Simulation summary

Q: What does HSE06 hybrid DFT give for AuVF6 (R-3)?
A: The unit-cell edge length a is 5.460 angstrom, the cell length c is 15.02 angstrom, the mass per unit volume is 4.650 g/cc, the average nearest-neighbor distance is 1.869 angstrom, the smallest first-neighbour distance of gold is 2.482 angstrom and the maximum first-shell bond length around gold is 2.482 angstrom.

Q: What does r2SCAN meta-GGA give for tungsten silicide (Pnma) (under biaxial strain of -0.8% in the (001) plane)?
A: The unit-cell edge length a is 6.021 angstrom, the b is 3.314 angstrom, the cell length c is 8.384 angstrom, the mass per unit volume is 9.530 g/cc, the average nearest-neighbor distance is 2.484 angstrom and the smallest first-neighbour distance of silicon is 2.396 angstrom.
Measurements on unstrained WSi2 (C11b, I4/mmm) find a density of 9870 kg/m³.

Task: estimate the r²SCAN+D3(BJ)-ATM result for Bi2SbGaTe6 (R3m).
Answer: formation energy per atom -0.20 eV atom⁻¹

Q: What does HSE06 hybrid DFT give for MgYAu2 (P63/mmc)?
A: The elastic tensor component C33 is 154.1 GPa, the elastic tensor component C44 is 31.22 GPa, the Voigt-Reuss-Hill Poisson ratio ν_VRH is 0.337, the longitudinal wave speed c_L in a polycrystal is 3.660 km s⁻¹, the v_t (polycrystal) is 1.815 km s⁻¹ and the elastic Debye temperature θ_D is 219.2 K.

Task: estimate the DFT (PBEsol) result for CaZnBiSb (I4/mmm) (on the lattice of SrZnBiSb).
Answer: arithmetic mean of the Voigt and Reuss shear moduli 15.31 GPa, Young's modulus (Voigt–Reuss–Hill average) 39.26 GPa, elastic tensor component C11 62.53 GPa, elastic tensor component C12 38.70 GPa, elastic tensor component C13 15.91 GPa and elastic tensor component C33 31.93 GPa

Q: What does MS0 give for Hf5Te4 (I4/m) (+0.5% biaxial strain in the (001) plane)?
A: The calculated energy gap is 0.00 eV.

Task: estimate the r2SCAN meta-GGA result for Fe5Ge2 (C2/m) (treated as non-magnetic).
Answer: DOS within ~0.2 eV of E_F 1.190 states/eV per atom and relative energy vs. the run started from ferromagnetic order 736.3 meV per Fe atom

Q: What does HSE06 hybrid DFT give for MnFe4Pt3 (Pm) (under biaxial strain of -2% in the (001) plane)?
A: The calculated energy gap is 0.00 eV.

Task: estimate the PET-MAD-S 1.6+D3(BJ) (machine-learned potential) result for GeSn2S4Se2 (C2/m) (remark: without LO-TO splitting).
Answer: maximum zone-center phonon frequency (no LO-TO splitting) 345 1/cm

Q: What does r2SCAN meta-GGA give for stannous telluride (Pnma)?
A: The V/N is 33.0 Å3/atom.
In the lab, SnTe (Fm-3m) shows a volume of 31.45 Å³/atom (diffraction).

Task: estimate the vdW-DF result for C8H21NO4Se (P-1) (remark: doubtful: it includes the strain energy of another functional's geometry).
Answer: formation energy per atom -0.28 eV atom⁻¹

Task: estimate the HSE06 hybrid DFT result for ordered Hf0.5Zr0.5V2 (Cm) (same cell size and shape as ZrTaV4).
Answer: calculated energy gap 0.00 eV

Task: estimate the HSE06 hybrid DFT result for Nb2Ta3Mo4 (P-3m1).
Answer: V/N 16.7 Å3/atom

Task: estimate the HSE06+D3(BJ) result for C7H8S (P2_1).
Answer: calculated minimum direct energy gap 4.672 eV and hole conductivity effective mass (directional harmonic mean) 5.746 m_0

Task: estimate the evGW0@r²SCAN result for Hf2ZrSe6 (R-3).
Answer: calculated energy gap 1.35 eV

Q: What does r2SCAN meta-GGA give for MgTaCoAu (P4mm)?
A: The mass per unit volume is 12.22 g/cc, the average nearest-neighbor distance is 2.650 angstrom, the unit-cell edge length a is 2.981 angstrom, the cell length c is 7.050 angstrom and the ⟨d_NN⟩ (Co site, 12-fold coordination) is 2.745 angstrom.

Q: What does HSE06 hybrid DFT give for BaCoO2 (Cmme) (+1.5% biaxial strain in the (010) plane)?
A: The largest atomic spin magnetic moment is 2.615 μ_B.

Q: What does DFT-LDA give for titanium(II) selenide (P6_3/mmc) (same cell size and shape as TiPo) (remark: without LO-TO splitting)?
A: The maximum zone-center phonon frequency (no LO-TO splitting) is 127 1/cm.

Q: What does MACE-MPA-0 (machine-learned potential) give for Nb3MnO6 (P6_322)?
A: The arithmetic mean of the Voigt and Reuss shear moduli is 51.65 GPa, the Young's modulus (Voigt–Reuss–Hill average) is 136.3 GPa, the elastic tensor component C11 is 370.1 GPa, the elastic tensor component C12 is 153.9 GPa, the elastic tensor component C13 is 9.38 GPa and the elastic tensor component C33 is 179.6 GPa.

Task: estimate the rVV10 result for LiZrRhPb (F-43m).
Answer: K_0 110 GPa

Task: estimate the AM05 result for trisilver phosphate (P-43m).
Answer: V/N 14.3 Å3/atom
In experiments on Ag3PO4 (P-43n), the volume is 13.68 Å³/atom (diffraction).

Q: What does GFN1-xTB (tight binding) give for Si5Ge3Sn2 (Cm) (-0.75% uniaxial strain along [001])?
A: The V/N is 24.1 Å3/atom.

Task: estimate the DFT (PBEsol) result for ScBiO3 (C2/m).
Answer: formation energy per atom -2.45 eV atom⁻¹

Q: What does HSE03 give for Zr2TiSe3Te3 (P3m1) (pressure: 1.5 GPa)?
A: The DOS within ~0.2 eV of E_F is 0.201 states/eV per atom.